Calculated properties

| formula | symmetry | functional | cell volume per atom [Å3/atom] | expt. |
|---|---|---|---|---|
| Sc3CoC4 | Immm | DFT-PBEsol | 10.8 | volume 11.11 Å³/atom (293 K, diffraction) |
| Hf1 N7 Ta2 Zr4 | C2/m | PET-MAD-S 1.6 (machine-learned potential) | 11.6 | - |
| MoPb2 | P6422 | DFT-PBEsol | 21.5 | - |
| BaZrAl4SiGe3 | Pm | vdW-DF-C09 | 21.4 | - |
| Cd3 Mg3 S5 Se3 Zn2 | Cm | DFT-PBE | 24.7 | - |
| B33 ZrNi | Cmcm | DFT-PBE | 16.8 | volume 16.65 Å³/atom (diffraction) |
| Ga5AlP6 | P1 | GFN1-xTB (tight binding) | 22.3 | - |
| K3NaCu4Mo4N8 | I-4m2 | PET-OMAD-S (machine-learned potential) | 15.8 | - |
| TiNi (nickel titanium) | P4/mmm | PET-OMat-S (machine-learned potential) | 13.6 | TiNi (P21/m): volume 13.73 Å³/atom (diffraction) |
| TiNbSi4 | F222 | DFT-PBEsol | 14.1 | - |
| MoC (molybdenum monocarbide) | P6_3/mmc | DFT-PBE | 10.5 | - |
| ordered Zr0.5Ti0.5S | P4mm | PET-OMat-S (machine-learned potential) | 17.0 | - |
| silver perrhenate scheelite | - | MACE-MPA-0 (machine-learned potential) | 15.8 | volume 14.18 Å³/atom (297 K, diffraction) |
| KAsF6 (potassium hexafluoroarsenate) | R-3 | DFT-r2SCAN | 13.6 | volume 14.17 Å³/atom (291 K, diffraction) |
| Mo1 Ta2 | Fmmm | DFT-PBEsol | 16.8 | - |
| Nb1 O8 Ta2 V1 | Cmm2 | DFT-PBE | 11.7 | - |
| alpha-copper indium diselenide | - | DFT-PBE | 26.3 | volume 24.30 Å³/atom (293 K, diffraction) |
| Al1 Co1 Ga1 Zr6 | P-6 | MACE-MPA-0 (machine-learned potential) | 19.9 | - |
| ordered W0.8Mo0.2 | Fmmm | EAM (force field) | 15.8 | - |
| S1 Se1 Sn1 | Imma | PBE+D3(BJ) | 25.2 | - |
| Al1 Ga1 In3 Sb5 | Pm | DFT-PBE | 33.9 | - |
| ordered Cs0.5Rb0.5Cl | P4/mmm | DFT-PBEsol | 38.4 | - |
| ordered Mg0.75Zn0.25O | P4/mmm | PET-OMAD-S+D3(BJ) (machine-learned potential) | 9.2 | - |
| C1 N3 Zr4 | Pm-3m | PW91 | 12.4 | - |